Computed values

Al16As4PN11 (I-42m) by GGA-PBEsol (remark: doubtful) → highest spin magnetic moment among all atomic sites 0.043 μB
ordered Sn0.375Si0.125Ge0.5 (P-43m) by r²SCAN → volume per atom 27 A^3/atom
In (Cmce) by GGA-PBEsol → volume per atom 28 A^3/atom [expt.: In (I4/mmm): volume = 25.49 Å³/atom (diffraction)]
GaB4P5 (Cm), Se_{P} (site 3 of 5), sublattice concentration 1/15 by GGA-PBE → lattice parameter a 11.14 Å, b 3.347 Å, unit-cell parameter c 8.260 Å, average of the 4 shortest interatomic distances from the doping site 2.181 Å, per-atom volume change ΔV/V_0 1.388 %
Ca6PBiCl6 (P4/mmm), P_{Cl}^{0} (site 3 of 3), simulation box of 28 atoms by GGA-PBE → mean outward displacement of first-shell atoms from the defect site -0.003 Å, largest displacement of a host atom 0.054 Å
InSb3Se3Te3 (Cm) by MACE-MPA-0+D3(BJ) (machine-learned potential) → ΔH_f -0.2 eV atom⁻¹
BP (P63/mmc), C_{P}, sublattice concentration 1/18 by LDA (remark: doubtful: it includes the strain energy of another functional's geometry) → substitution energy 1.6 eV
Pb2SnO3 (P21/m), sheet, 1 layer by HSE06@PBE → calculated electronic band gap 3.2 eV